Calculated properties

CuS (space group R-3m) / r2SCAN meta-GGA / ρ: 4.59 g/cm^3 / energy above the convex hull of competing phases: 48 meV atom⁻¹ / cohesion energy: 3.67 eV/atom / electronic density of states at the Fermi level N(EF): 0.65 per eV per atom [experiment: CuS (P63/mmc): density 4.6 g/cm³ (288 to 298 K), cohesive energy 670.2 kJ/mol, or 3.473 eV per atom (standard enthalpy of atomisation at 298 K)]
trigonal CsLuO2 (space group P3121, trigonal) / r2SCAN meta-GGA / ΔHf: -2.8 eV/atom
tetragonal Hg6Te7Tl2 (space group P-421m, tetragonal) / r2SCAN meta-GGA / mean atomic volume: 37 Å^3/atom
tetragonal Co4P3Th (space group P4/mmm, tetragonal) / DFT (PBE) / computed band gap: 0.0 eV
Ag2MnSnSe4 (space group I-4) / r2SCAN meta-GGA / ρ: 5.41 g/cm^3 / energy above the convex hull of competing phases: -10 meV atom⁻¹ / cohesion energy: 3.26 eV/atom
Cs2HgCdF6 (space group Fm-3m) / HSE06 hybrid DFT / computed minimum direct band gap: 3.73 eV
orthorhombic F2FeO2Sn (space group Pmn21, orthorhombic) / r2SCAN+U / ρ: 5.54 g/cm^3 / energy above the convex hull of competing phases: 23 meV atom⁻¹
monoclinic CdSb2Sr (space group P21/m, monoclinic) / r2SCAN+rVV10 / ΔHf: -0.7 eV/atom
orthorhombic GaLu2Ni2 (space group Immm, orthorhombic) / r2SCAN meta-GGA / mean atomic volume: 17 Å^3/atom
tetragonal Co2Pt5Sn (space group P4/mmm, tetragonal) / DFT (PBE) / ΔHf: -0.2 eV/atom
tetragonal Ba2CdH6 (space group I4/mmm, tetragonal) / HSE06 hybrid DFT / computed minimum direct band gap: 3.39 eV / ρ: 4.87 g/cm^3 / energy above the convex hull of competing phases: 15 meV atom⁻¹
rhombohedral CaF6Mn (space group R-3, rhombohedral) / r2SCAN+U / volume increase of the Li-filled structure relative to the unfilled host: 6.2 % / V_avg for Li intercalation: 4.26 V / mean binding energy of lithium atoms occupying interstitial voids: 4.26 eV/atom / lithium atoms accommodated per host formula unit: 1 / ΔE vs. competing phases (Li-filled host): 53 meV atom⁻¹
monoclinic AuCl4Tl (space group C2/c, monoclinic) / r2SCAN with spin-orbit coupling / valence-band-edge spin splitting calculated with r²SCAN: 0.000 meV / Rashba parameter at the VBM (r2SCAN): 0.00 eV Å / r2SCAN spin splitting at the conduction band minimum: 0.000 meV / r2SCAN Rashba coefficient αR at the CBM: 0.00 eV Å / valley splitting at the valence band maximum (r2SCAN): 0.000 meV
cubic F6FeGd (space group Fm-3m, cubic) / DFT (PBE) / mean atomic volume: 18 Å^3/atom
tetragonal GdNaSr2Te4 (space group I4/mmm, tetragonal) / r2SCAN+rVV10 / magnetic moment: 0.0 μ_B/atom
rhombohedral BC4W3 (space group R3m, rhombohedral) / DFT (PBE) / ρ: 13.00 g/cm^3 / energy above the convex hull of competing phases: 351 meV atom⁻¹ / cohesion energy: 7.68 eV/atom / electronic density of states at the Fermi level N(EF): 0.63 per eV per atom
hexagonal MgRh6Sb4 (space group P-6m2, hexagonal) / r2SCAN meta-GGA / mean atomic volume: 18 Å^3/atom
O3-NaCrO2 (space group R-3m), double counting: following, kelvin: 1200 / PBEsol+DMFT at 1200 K / smaller of the magnetic-ion shares of the valence and conduction band edge states in DMFT, taken as 0 when no gap exists or a wide band sets it: 79 %
NiSc4BN4 (space group P4/nmm) / DFT (PBE) / bulk modulus B: 198 GPa
hexagonal La3Pt2Sn3 (space group P-6, hexagonal) / r2SCAN meta-GGA / ΔHf: -1.0 eV/atom
perovskite FeO3Sr / r2SCAN meta-GGA / ΔHf: -2.3 eV/atom
monoclinic Ac2S3SnTh (space group Cc, monoclinic) / HSE06 hybrid DFT / computed minimum direct band gap: 0.54 eV
rhombohedral BCrO3 (space group R-3c, rhombohedral) / r2SCAN+U / mean atomic volume: 9 Å^3/atom [experiment: volume 8.59 Å³/atom (diffraction)]
tetragonal Na2S2Zn (space group P-42m, tetragonal) / r2SCAN+rVV10 / ΔHf: -1.0 eV/atom
orthorhombic BeCo3W2 (space group Cmcm, orthorhombic), without spin polarization / r2SCAN meta-GGA / ρ: 13.53 g/cm^3 / cohesion energy: 5.62 eV/atom / electronic density of states at the Fermi level N(EF): 1.053 per eV per atom
rhombohedral F18Li3Ti4 (space group R-3, rhombohedral) / r2SCAN meta-GGA / ΔHf: -3.5 eV/atom
trigonal LuO8S2Tl (space group P-3m1, trigonal) / HSE06 hybrid DFT / computed band gap: 6.7 eV
orthorhombic Li7Rh (space group Pmna, orthorhombic) / PBEsol, harmonic / lowest Γ-point optical phonon frequency (PBEsol, negative if imaginary): 51 cm-1 / highest Γ-point phonon frequency without LO-TO splitting (PBEsol): 450 cm-1 / min ωph(q) over cell-doubling q (PBEsol, < 0 if imaginary): 32 cm-1 / most negative imaginary-mode wavenumber calculated with the PBEsol functional (0 if none): 0 cm-1 / PBEsol highest phonon frequency ω_max: 455 cm-1 / average phonon frequency (PBEsol): 253 cm-1
monoclinic Co3FeNiSe5 (space group C2, monoclinic) / r2SCAN meta-GGA / ρ: 5.46 g/cm^3 / cohesion energy: 3.90 eV/atom / electronic density of states at the Fermi level N(EF): 0.195 per eV per atom
rhombohedral PS4Tl3 (space group R3m, rhombohedral) / r2SCAN meta-GGA / magnetic moment: 0.0 μ_B/atom
orthorhombic BClS (space group Amm2, orthorhombic) / rev-vdW-DF2 / computed band gap: 2.1 eV
rhombohedral LiN2Ta (space group R-3m, rhombohedral) / HSEsol / computed minimum direct band gap: 2.96 eV / computed band gap with SOC: 2.06 eV / ρ: 8.81 g/cm^3 / energy above the convex hull of competing phases: 47 meV atom⁻¹